Simulation summary

Task: estimate the rev-vdW-DF2 result for BN [#42] (ε_biax = -1.2% in the (010) plane).
Answer: cell volume per atom 9 Å^3/atom
In experiments on unstrained BN (F-43m), the volume is 5.91 Å³/atom (diffraction).

Q: What does DFT (r2SCAN) give for a freestanding sheet of AlSe (uniaxially strained by -0.75% along a shortest lattice vector)?
A: The reciprocal of the direction-averaged inverse hole effective mass is 0.730 m₀, the E_strained − E_unstrained is 0.416 meV per atom and the uniaxial membrane stress (negative in compression) is -0.364 N/m.